DFT results

Cd4 S1 Se2 Te1 (Pm, No. 6), +1.5% uniaxial strain parallel to [010] by HSE06@PBE -> computed smallest direct gap 1.013 eV
AgInPBr (I212121), at 4 GPa by DFT (LDA) -> volume 25 Å³ per atom
Ge1 Si3 Ti4 (P2/m, No. 10) by revPBE -> density of states within about 0.2 eV of the Fermi level 0.555 states/eV per atom
MnFe2 (C2/m) by DFT (LDA) -> density of states within about 0.4 eV of the Fermi level 1.109 states/eV per atom, largest spin moment on one atom 1.833 μB
Cu3 O12 Ti4 (Im3̄, No. 204) by DFT-PBEsol -> formation energy -2.1 eV per atom
MgFeO2 (Pmmm) by DFT-PBE -> largest spin moment on one atom 3.405 μB
CsAgO (I4/mmm), +1% biaxial strain in the (001) plane by DFT-HSE06 -> computed smallest direct gap 2.674 eV
TiSiO4 (P2), +1.5% uniaxial strain along [010] by DFT-r2SCAN -> volume 16 Å³ per atom
Co3Cu3Sn2 (Pmm2), +2.4% uniaxial strain along [100] by DFT-PBE -> magnetic moment 0.4 μB per atom
Mo1 Se8 Ta1 W2 (Pmm2, No. 25), biaxially strained by -2% in the (010) plane by PBE+D3(BJ) (remark: doubtful) -> density of states within about 0.4 eV of the Fermi level 0.277 states/eV per atom
Ge2SeTe (P4/mmm) by DFT-r2SCAN -> lowest optical phonon at the zone centre (negative if imaginary) -128.3 cm⁻¹
Fe3NiB4 (Cm) by r2SCAN+rVV10 -> magnetic moment 0.6 μB per atom
Br1 Cl1 O2 V2, nanosheet by DFT-PBEsol -> density of states at the Fermi level 0.886 states/eV per atom, spin polarisation near the Fermi level 100 %, largest spin moment on one atom 1.533 μB
Al1 Ga1 O3 (Cm, No. 8), +1.5% uniaxial strain parallel to [001] by DFT-PBEsol -> electron effective mass 0.31 electron masses
fcc Co by DFT-PBE -> density of states within about 0.2 eV of the Fermi level 1.166 states/eV per atom, mean Fermi velocity 3.766 10⁵ m/s, spin polarisation near the Fermi level -73.69 %, shear modulus (Hill average) 104.5 GPa, Young's modulus (Hill average) 269.9 GPa, elastic constant C11 297.9 GPa; vs experiment: Young's modulus = 199.7 GPa (β (fcc), 298 K), C11 = 225 GPa (298 K); Co (hcp, P63/mmc): shear modulus = 75.8 GPa
SnBiSbSe4 (I-4m2) by DFT (LDA) -> lowest optical phonon at the zone centre (negative if imaginary) -105.3 cm⁻¹
Ti8Si5Ge3 (P2/m), +3% biaxial strain in the (001) plane by DFT-PBEsol -> volume 15 Å³ per atom
SnS2, sheet by DFT-r2SCAN -> ionization energy 7.1 eV
Se1 Sn3 Te2 (P3̄m1, No. 164) by DFT-PBE (remark: without LO-TO splitting) -> highest zone-center phonon 137 cm⁻¹
Ag5 Al1 Sc2 (R3̄m, No. 166), -1% uniaxial strain parallel to [112̄0] by DFT-PBE -> lattice constant c 23.07 Å, density 7.420 g/cm³, mean distance to the nearest neighbour 2.833 Å, shortest distance from Sc to its first shell of neighbours 2.837 Å, longest distance from Sc to its first shell of neighbours 3.391 Å, mean transverse strain 0.432 %
Pd3 Pt1 (Pm3̄m, No. 221), lattice fixed to that of Fe₃Pt by DFT-PBE -> density of states within about 0.2 eV of the Fermi level 1.584 states/eV per atom, mean Fermi velocity 3.289 10⁵ m/s, shear modulus (Hill average) 108.4 GPa, Young's modulus (Hill average) 299.8 GPa, elastic constant C11 506.4 GPa, elastic constant C12 383.8 GPa
Ag2 Cu1 Sb1 (Pmn2₁, No. 31) by DFT-PBEsol -> volume 17 Å³ per atom
Nb3 O8 Ta1 (Cmmm, No. 65) by DFT-r2SCAN -> volume 12 Å³ per atom
Nb1 O2, nanosheet, biaxially strained in plane by -0.5% by optB88-vdW -> energy relative to the unstrained cell 1.692 meV/atom, mean in-plane stress, positive in tension -1.430 N/m
Pb3 S2 Se1 (I4/mmm, No. 139) by DFT-PBEsol -> computed smallest direct gap 0.159 eV
InScO3 (R3m) by DFT-PBEsol -> volume 13 Å³ per atom
Al3 As2 Sb1 (I4̄m2, No. 119) by DFT-PBE -> hole mass (harmonic mean over directions) 0.201 m_e, shear modulus (Hill average) 36.19 GPa, Young's modulus (Hill average) 90.27 GPa, elastic constant C11 114.6 GPa, elastic constant C12 22.00 GPa
Ge4 Se3 Te1 (Pm, No. 6) by rev-vdW-DF2 -> hole mass (harmonic mean over directions) 0.345 m_e
Ba3 N4 O9 Si6 (P3, No. 143), biaxially strained by -1.5% in the (0001) plane by SevenNet-l3i5 (machine-learned potential) -> volume 14 Å³ per atom
C2 Hf2 N3 Ti3 (Cm, No. 8), biaxially strained by -1.5% in the (010) plane by DFT-PBEsol -> longest distance from N to its first shell of neighbours 2.224 Å, strain normal to the (010) plane 0.855 %
C8 Ge1 Si7 (P3m1, No. 156), -1.5% uniaxial strain parallel to [0001] by DFT-r2SCAN -> electron effective mass 0.34 electron masses
Ba2 Ir1 O6 Sr1 (Fm3̄m, No. 225) by LAK (remark: not the ground state) -> largest spin moment on one atom 1.788 μB